Formula & Symmetry & System & observed & Method & Remark & Result \\
\hline
triclinic Sr₃Pd₃Si & P1̄ & neutral silicon interstitial (Siᵢ), 28-site supercell, all Δμ = 0 relative to the elemental phases & - & PET-OMat-S (machine-learned potential) & - & formation energy 0.6 eV \\
orthorhombic Fe₃Co₂NiGe₃ & Amm2 & - & - & r2SCAN & - & atomic volume 12 A^3/atom \\
chalcopyrite CuGaS₂ & - & - & band gap 2.38 eV (chalcopyrite, 298 K) & revPBE0 & - & theoretical largest energy gap near the Fermi level 2.898 eV; theoretical energy gap between occupied and unoccupied states 2.898 eV \\
Sc2Pd2Ge & C2/c & Au substituting for Pd, 1 in 12 & - & r2SCAN+SOC & doubtful: it includes the strain energy of another functional's geometry & substitution energy 0.2 eV \\
rhombohedral InGaAl₂O₆ & R3m & magnesium at the gallium position (MgGa), 1/4 substitution & - & r2SCAN & - & unit-cell parameter a 3.153 Å; unit-cell edge length c 36.21 Å; average bond length at the dopant site (5 nearest neighbors) 1.997 Å; change in average atomic volume 0.926 % \\
rhombohedral Ta₁₄AuS₂ & R3̄ & tellurium at the sulfur position (TeS), 1/4 substitution & - & HSE06 & - & density of states within about 0.4 eV of the Fermi energy 0.496 states/eV per atom \\
tetragonal ZnSnSb₂ & I4̄2d & - & bulk modulus 52.6 GPa (polycrystal, from pulse-echo speeds of sound extrapolated to zero porosity) & PBEsol & - & bulk modulus 47 GPa \\
triclinic BaSr₂CrF₈(110) slab & P1̄ & 3.5 Å thick film & - & PBEsol & - & valence band maximum below the vacuum level 4.6 eV \\